DFT results

Task: estimate the r2SCAN result for hexagonal Nb₂Cr₃Si [P6₃/mmc, #194].
Answer: shear modulus 128 GPa, Young's modulus 325 GPa, Poisson ratio 0.27, density 7.48 g/cm³, hydrostatic bulk modulus 240 GPa and universal anisotropy index 0.02

Task: estimate the r2SCAN result for cubic ZrGeF₆ [Fm3̄m, #225].
Answer: shear modulus 17.6 GPa, Young's modulus 48.4 GPa, Poisson ratio 0.37, density 3.00 g/cm³, hydrostatic bulk modulus 64.0 GPa and universal anisotropy index 8.7

Task: estimate the r2SCAN+rVV10 result for trigonal Bi₄In₂S₉ [P3̄c1, #165].
Answer: shear modulus 20.9 GPa, Young's modulus 57.2 GPa, Poisson ratio 0.37, density 5.88 g/cm³, hydrostatic bulk modulus 72.8 GPa and universal anisotropy index 0.17

Task: estimate the r2SCAN result for orthorhombic Y₇Au₂S₂ [Imm2, #44].
Answer: shear modulus 34.4 GPa, Young's modulus 88.1 GPa, Poisson ratio 0.28, density 6.46 g/cm³, hydrostatic bulk modulus 66.3 GPa and universal anisotropy index 0.32

Q: What does r2SCAN give for monoclinic KH₂PO₂ (potassium hypophosphite) [C2/c, #15]?
A: The shear modulus is 8.6 GPa, the Young's modulus is 22.5 GPa, the Poisson ratio is 0.30, the density is 2.05 g/cm³, the hydrostatic bulk modulus is 16.4 GPa and the universal anisotropy index is 1.1.

Task: estimate the r2SCAN result for tetragonal LaPd₂PtP [P4/nmm, #129].
Answer: shear modulus 49.8 GPa, Young's modulus 133 GPa, Poisson ratio 0.34, density 10.3 g/cm³, hydrostatic bulk modulus 137 GPa and universal anisotropy index 0.08

Task: estimate the r2SCAN result for tetragonal Co₂AgAl₃ [P4/mmm, #123].
Answer: shear modulus 81.9 GPa, Young's modulus 206 GPa, Poisson ratio 0.26, density 6.53 g/cm³, hydrostatic bulk modulus 142 GPa and universal anisotropy index 0.43

Task: estimate the r2SCAN+rVV10 result for trigonal VMoTeSe₃ [P3m1, #156].
Answer: shear modulus 27.9 GPa, Young's modulus 69.2 GPa, Poisson ratio 0.24, density 6.50 g/cm³, hydrostatic bulk modulus 37.2 GPa and universal anisotropy index 3.2

Task: estimate the r2SCAN result for Zr2NiAl5 [Pbam].
Answer: shear modulus 86.0 GPa, Young's modulus 208 GPa, Poisson ratio 0.21, density 4.78 g/cm³, hydrostatic bulk modulus 121 GPa and universal anisotropy index 0.08

Q: What does r2SCAN give for PdPt3Ga4 [R3]?
A: The shear modulus is 63.3 GPa, the Young's modulus is 170 GPa, the Poisson ratio is 0.34, the density is 13.6 g/cm³, the hydrostatic bulk modulus is 178 GPa and the universal anisotropy index is 0.01.

Q: What does r2SCAN give for orthorhombic YbRu₂Al₁₀ [Cmcm, #63]?
A: The shear modulus is 74.6 GPa, the Young's modulus is 185 GPa, the Poisson ratio is 0.24, the density is 5.14 g/cm³, the hydrostatic bulk modulus is 119 GPa and the universal anisotropy index is 0.12.

Q: What does r2SCAN give for monoclinic CaZn₄Ge₂ [P2/m, #10]?
A: The shear modulus is 29.8 GPa, the Young's modulus is 78.6 GPa, the Poisson ratio is 0.32, the density is 5.99 g/cm³, the hydrostatic bulk modulus is 72.0 GPa and the universal anisotropy index is 1.7.

Q: What does r2SCAN+U give for monoclinic CrTaO₄ (chromium tantalate) [P2/c, #13]?
A: The shear modulus is 101 GPa, the Young's modulus is 262 GPa, the Poisson ratio is 0.30, the density is 7.69 g/cm³, the hydrostatic bulk modulus is 221 GPa and the universal anisotropy index is 0.45.
As measured, CrTaO4 (alloy, P42/mnm) has a shear modulus of 107 GPa, a Young's modulus of 268 GPa and a bulk modulus of 181 GPa.

Task: estimate the r2SCAN result for tetragonal Hf₄CuIn [P4/mmm, #123].
Answer: shear modulus 60.9 GPa, Young's modulus 155 GPa, Poisson ratio 0.27, density 12.2 g/cm³, hydrostatic bulk modulus 113 GPa and universal anisotropy index 0.60

Task: estimate the r2SCAN+rVV10 result for MgHg3S4 [P-43m].
Answer: shear modulus 14.3 GPa, Young's modulus 39.9 GPa, Poisson ratio 0.39, density 6.32 g/cm³, hydrostatic bulk modulus 61.4 GPa and universal anisotropy index 1.4

Task: estimate the r2SCAN+rVV10 result for Cr2SbTe6 [P-31m].
Answer: shear modulus 22.3 GPa, Young's modulus 57.9 GPa, Poisson ratio 0.30, density 6.61 g/cm³, hydrostatic bulk modulus 47.9 GPa and universal anisotropy index 1.2